According to HISS, the (110) surface of Pd2GeSi (P4mm, tetragonal) (19.3 Å thin film) has a theoretical bandgap energy of 0.00 eV.

At the sX-LDA level, the (100) surface of InCdCsP2 (C2/m, monoclinic) (13.7 Å thin film) shows a theoretical bandgap energy of 0.97 eV.

According to hybrid DFT (HSE06), Ag3Pd5 (Fmmm, orthorhombic) has a theoretical bandgap energy of 0.00 eV.

At the OFR2 level, PtTe (P42/mmc) shows a theoretical bandgap energy of 0.00 eV. Experiment gives PtTe (R-3m) a band gap of 0 eV (a metal, no gap).

At the HSE12 level, the (010) surface of IrCuS2 (P2_1/m, monoclinic) (12.5 Å thin film) shows a theoretical bandgap energy of 1.45 eV.

At the DFT (LDA) level, weberite-type TaY3O7 (C222_1, orthorhombic) shows a theoretical bandgap energy of 3.42 eV.

At the DFT (LDA) level, SnCd2HgS4 (I-4) shows a theoretical bandgap energy of 0.97 eV.

At the optB88-vdW level, the (11-20) surface of CaY2Te3 (P-3m1) (10.9 Å film) shows a theoretical bandgap energy of 0.00 eV.

According to DFT (r2SCAN), Bi2Sr2KRb (P4mm, tetragonal) has a theoretical bandgap energy of 1.09 eV.

According to r2SCAN-L, ScBaSi (P4/nmm, tetragonal) has a theoretical bandgap energy of 0.00 eV.

According to HISS, the (110) surface of HgCu2SiSe2Te2 (Fmm2, orthorhombic) (5.9 Å thin film) has a theoretical bandgap energy of 0.88 eV.

According to vdW-DF3-opt1, the (10-10) surface of AlCu3La2 (P6_3/mmc, hexagonal) (14.4 Å thin film) has a theoretical bandgap energy of 0.00 eV.

At the hybrid DFT (HSE06) level, In2Rb2As2O (C2/m, monoclinic) shows a theoretical bandgap energy of 1.55 eV.

At the hybrid DFT (HSE06) level, a (110) surface slab of InAg2Y (ca. 10 Å thick, outermost silver exchanged for gold) shows a theoretical bandgap energy of 0.00 eV.

At the DFT (r2SCAN) level, the (10-11) surface of Ni4Co (R-3m, rhombohedral) (6.3 Å thin film) shows a theoretical bandgap energy of 0.00 eV.

According to DFT (r2SCAN), the (110) surface of Sc5Sb4S (I4/mmm, tetragonal) (11.4 Å thin film) has a theoretical bandgap energy of 0.00 eV.

At the DFT (r2SCAN) level, BaCuS2 (P4/mmm) shows a theoretical bandgap energy of 0.00 eV.

At the AM05 level, Ge3Sn5 (Fmm2) shows a theoretical bandgap energy of 0.00 eV.

At the hybrid DFT (HSE06) level, the (001) surface of Ti2Nb3N5 (C2/m) (4.8 Å film) shows a theoretical bandgap energy of 0.00 eV.

At the hybrid DFT (HSE06) level, PdCoSb2 (P-3m1, trigonal) shows a theoretical bandgap energy of 0.00 eV.

At the hybrid DFT (HSE06) level, the (100) surface of SbTeSe (C2/m, monoclinic) (12.5 Å thin film) shows a theoretical bandgap energy of 0.00 eV.

At the hybrid DFT (HSE06) level, Ca3SrO12 (C2, monoclinic) shows a theoretical bandgap energy of 4.78 eV.

At the r2SCAN+rVV10 level, a sheet of SbSe (C2/m) (1 layer) shows a theoretical bandgap energy of 0.00 eV.

At the HSE12 level, the (100) surface of ZnLiKTe2 (C2/m, monoclinic) (18.0 Å thin film) shows a theoretical bandgap energy of 2.67 eV.